Crystal & Space group & Case & Theory & Result & observed \\
\hline
YLuO$_{3}$ & #156 & biaxial ε$_{∥}$ = -1%, (0001) plane & r²SCAN & a-axis length 3.583 angstrom; cell parameter along the c axis 17.60 angstrom; density ρ 7.941 g/cm3; average nearest-neighbor distance 2.233 angstrom; shortest bond length from O to its first coordination sphere 2.150 angstrom; longest O–neighbour distance in the first coordination sphere 2.552 angstrom & - \\
Ti$_{2}$NbVO$_{8}$ & #12 & - & PBE & a-axis length 9.376 angstrom; b-axis lattice constant 5.961 angstrom; cell parameter along the c axis 4.690 angstrom; density ρ 4.657 g/cm3; average nearest-neighbor distance 1.979 angstrom; ∠(a, c) of the conventional cell 90.61 ° & - \\
AuHgPbP$_{2}$ & #8 & - & PBEsol & a-axis length 11.29 angstrom; b-axis lattice constant 3.235 angstrom; cell parameter along the c axis 12.55 angstrom; density ρ 10.08 g/cm3; average nearest-neighbor distance 2.500 angstrom; ∠(a, c) of the conventional cell 106.6 ° & - \\
GeSi7 & R3 & - & PBEsol & a-axis length 9.392 angstrom; cell parameter along the c axis 5.741 angstrom; density ρ 3.058 g/cm3; average nearest-neighbor distance 2.350 angstrom; shortest bond length from Si to its first coordination sphere 2.337 angstrom; longest Si–neighbour distance in the first coordination sphere 2.419 angstrom & - \\
TaNb$_{2}$TiCo$_{8}$ & #156 & uniaxially strained by +1% along [0001] & PBE & a-axis length 4.741 angstrom; cell parameter along the c axis 7.779 angstrom; density ρ 9.718 g/cm3; average nearest-neighbor distance 2.489 angstrom; shortest bond length from Ti to its first coordination sphere 2.772 angstrom; longest Ti–neighbour distance in the first coordination sphere 2.903 angstrom & - \\
rutile MgF2 & P42/mnm & +2% biaxial strain in the (001) plane & PBE & a-axis length 4.778 angstrom; cell parameter along the c axis 3.050 angstrom; density ρ 2.972 g/cm3; average nearest-neighbor distance 2.020 angstrom; shortest bond length from Mg to its first coordination sphere 2.020 angstrom; longest Mg–neighbour distance in the first coordination sphere 2.053 angstrom & unstrained MgF2 (sellaite, P42/mnm): density 3.18 g/cm³; unstrained MgF2 (tetragonal, P42/mnm): a = 4.621 Å \\
corundum-type chromium sesquioxide & - & biaxial ε$_{∥}$ = +1%, (0001) plane & PBEsol & a-axis length 4.903 angstrom; cell parameter along the c axis 13.59 angstrom; density ρ 5.352 g/cm3; average nearest-neighbor distance 1.949 angstrom; shortest bond length from O to its first coordination sphere 1.949 angstrom; longest O–neighbour distance in the first coordination sphere 2.004 angstrom & unstrained Cr2O3 (Fe2O3 type, R-3c): density 5.215 g/cm³; unstrained Cr2O3 (R-3c): a = 4.959, c = 13.593 Å (powder XRD) \\
Y$_{2}$NBr$_{3}$ & #72 & external pressure of 4.5 GPa & r²SCAN & a-axis length 6.802 angstrom; b-axis lattice constant 13.12 angstrom; cell parameter along the c axis 6.113 angstrom; density ρ 5.252 g/cm3; average nearest-neighbor distance 2.548 angstrom; shortest bond length from Y to its first coordination sphere 2.228 angstrom & - \\
Ca$_{2}$SbTaO$_{6}$ & #87 & - & PBE & a-axis length 5.780 angstrom; cell parameter along the c axis 8.361 angstrom; density ρ 5.692 g/cm3; average nearest-neighbor distance 2.117 angstrom; shortest bond length from Ta to its first coordination sphere 1.980 angstrom; longest Ta–neighbour distance in the first coordination sphere 2.007 angstrom & - \\
D022 VPd$_{3}$ & #139 & biaxial ε$_{∥}$ = +2.4%, (001) plane & PBEsol & a-axis length 3.906 angstrom; cell parameter along the c axis 7.496 angstrom; density ρ 10.75 g/cm3; average nearest-neighbor distance 2.706 angstrom; shortest bond length from V to its first coordination sphere 2.706 angstrom; longest V–neighbour distance in the first coordination sphere 2.762 angstrom & unstrained VPd3 (I4/mmm): a = 3.847, c = 7.753 Å (diffraction) \\
H$_{2}$Mg$_{2}$SiO$_{5}$ & #44 & - & r²SCAN & a-axis length 8.469 angstrom; b-axis lattice constant 10.73 angstrom; cell parameter along the c axis 5.065 angstrom; density ρ 2.291 g/cm3; average nearest-neighbor distance 1.460 angstrom; shortest bond length from Si to its first coordination sphere 1.620 angstrom & - \\
CaZn$_{4}$Cu & #65 & biaxial ε$_{∥}$ = -0.75%, (001) plane & PBEsol & a-axis length 5.228 angstrom; b-axis lattice constant 8.908 angstrom; cell parameter along the c axis 4.154 angstrom; density ρ 6.268 g/cm3; average nearest-neighbor distance 2.613 angstrom; shortest bond length from Ca to its first coordination sphere 2.972 angstrom & - \\